Calculated properties

crystal & symmetry & system & expt. & theory & remark & result \\
\hline
Ni1 Pd1 Sn1(10-10) surface & P-62m, #189 & 6.1 Å film & - & r2SCAN & - & density of states within about 0.2 eV of the Fermi energy 0.405 states/eV per atom \\
Ni1 Si2 & Fm-3m, #225 & platinum replacing silicon, 1 in 32 & - & OFR2 & doubtful & density of states within about 0.4 eV of the Fermi energy 0.264 states/eV per atom \\
Mo1 S2 Se2 Sn1 & P1, #1 & antimony replacing sulfur (site 1 of 4), 1 in 12 & - & HSE06 & doubtful: it includes the strain energy of another functional's geometry & substitutional energy 0.07 eV \\
Ga5Al3Sb8 & Cm & - & - & PBEsol+D3(BJ) & - & calculated largest E$_{g}$ near the Fermi energy 0.253 eV; calculated E$_{LUMO}$ − E$_{HOMO}$ 0.253 eV \\
Ti2 V5 W5 & P3m1, #156 & neutral tungsten-on-titanium antisite (14-fold site), 36-atom cell, from the pure elements & - & r2SCAN & - & defect formation energy -0.26 eV \\
Ba2 O2 S2 Si1(0 1 0) surface & P2$_{1}$/m, #11 & 15.1 Å film & - & MACE-MPA-0+D3(BJ) (machine-learned potential) & - & specific surface energy 0.67 J m-2 \\
Sc6Sn2N & Fm-3m & (111) surface, 5.1 Å film & - & r2SCAN+D3(BJ)-ATM & - & specific surface energy 1.34 J m-2 \\
C2 N5 Zr7 & C2/m, #12 & neutral nitrogen-on-carbon antisite, 42-atom cell, from the pure elements & - & r2SCAN & - & defect formation energy -1.80 eV \\
Fe1 Hf1 Ni4 & R3m, #160 & - & - & PBEsol & - & net magnetic moment μ 0.61 μ_B/atom \\
La3 O3 Sn1 & P-1, #2 & selenium replacing oxygen (site 3 of 3), 1 in 12 & - & r2SCAN+rVV10 & doubtful: it includes the strain energy of another functional's geometry & substitutional energy 3.11 eV \\
Mo3 Se2 Te6 Ti1 & P3m1, #156 & antimony replacing molybdenum (site 2 of 3), 11.1% Sb & - & r2SCAN+rVV10 & - & length of lattice vector a 3.563 Å; unit-cell edge length c 27.97 Å; average distance from the dopant site to its 6 nearest neighbors 3.023 Å; per-atom volume change ΔV/V$_{0}$ 2.771 % \\
Bi2 S1 Se2 & R3m, #160 & freestanding sheet, 3 layers & - & r2SCAN+rVV10 & - & orientationally averaged effective hole mass (harmonic average) 6.075 mₑ \\
Cd3 Hg1 S3 Se1(0 1 0) surface & Cm, #8 & 10.4 Å film & - & vdW-DF2 & - & ionisation energy 6.11 eV \\
Ge1 In2 Ni1 O6 & R3, #146 & neutral germanium-on-nickel antisite, 40-atom cell & - & PBEsol+DMFT & - & long-time d-shell moment in the paramagnet (maximum over sites) 1.889 μ_B; instantaneous d-shell moment (maximum over sites) 1.921 μ_B \\
Hf3Zn2 & P4/mmm & (101) surface, 6.3 Å film & - & r2SCAN & - & WF 4.15 eV \\
B2 C1 Ir2 La1 & I4/mmm, #139 & - & - & r2SCAN+SOC & - & density of states within about 0.2 eV of the Fermi energy 0.385 states/eV per atom \\
CaLa2Zn & Immm & - & - & mBEEF & doubtful: it includes the strain energy of another functional's geometry & E$_{form}$ -0.11 eV atom⁻¹ \\
H2 Hf1 Se1 & R3m, #160 & antimony replacing selenium, 1 in 16 & - & PBEsol & doubtful & net magnetic moment of the simulation cell (spin only) 0.190 μ_B; max. atomic spin moment m$_{s}$ 0.035 μ_B \\
ordered InP$_{0.8}$Sb$_{0.2}$ & Cm, #8 & - & - & SevenNet-0 (machine-learned potential) & - & E$_{form}$ -0.17 eV atom⁻¹ \\
Ti2NbRu6Al3 & C2/m & neutral Al-on-Ti antisite, 24-atom cell, from the pure elements & - & HSE06 & doubtful: it includes the strain energy of another functional's geometry & defect formation energy 0.54 eV \\
N2 O1 Ta1 Y1 & Pmc2$_{1}$, #26 & - & N2 O1 Ta1 Y1 (alloy, Pnma): band gap 2.1 eV (diffuse reflectance) & HSE12+SOC & - & calculated E$_{g}$ 3.97 eV \\
Ni4 Pd1 Pt1 & F-43m, #216 & neutral missing palladium atom, 24-atom cell & - & r2SCAN & - & largest displacement magnitude among host-lattice atoms 0.127 Å \\
Cs1 P1 S1 Se2(1 1 0) surface & Immm, #71 & 22.7 Å film & - & r2SCAN & - & specific surface energy 0.08 J m-2 \\
Y7TaIr6Au2 & Imm2 & far pair & - & HSE06 & doubtful: it includes the strain energy of another functional's geometry & pair binding energy (negative = bound) -0.420 eV \\
As1 Hg1 P1(11-20) surface & R3m, #160 & 7.0 Å film & - & HISS+SOC & - & calculated E$_{g}$ 0.48 eV \\
Ag3 Al7 & C2/m, #12 & - & - & HSEsol & - & density of states within about 0.2 eV of the Fermi energy 0.266 states/eV per atom \\
As2 Cr1 Cu1 Sr1(1 0 0) surface & I-4m2, #119 & 6.0 Å film & - & PBEsol & - & WF 3.65 eV \\
As2 Au1 Cs5(11-20) surface & R-3m, #166 & 6.1 Å film & - & r2SCAN & - & specific surface energy 0.19 J m-2 \\
Ag1 Al2 Ti1 & I-4m2, #119 & neutral nitrogen interstitial, 36-atom cell, from the pure elements & - & r2SCAN+D3(BJ)-ATM & - & defect formation energy -1.81 eV \\
Ag5ZnIn & P4/mmm & neutral Ag vacancy (11-fold site), 28-atom cell, from the pure elements & - & HSE06 & doubtful: it includes the strain energy of another functional's geometry & defect formation energy 0.50 eV \\
B2 FeSi(1 1 0) surface & - & 9.7 Å film & - & r2SCAN+rVV10 & - & density of states within about 0.2 eV of the Fermi energy 0.362 states/eV per atom \\
Ba6 Ca1 Mg1 & - & (100)-oriented film, about 10 Å thick ({110} on the underlying tetragonal axes), with Y for the outermost Ca & - & LDA & - & calculated E$_{g}$ 0.00 eV \\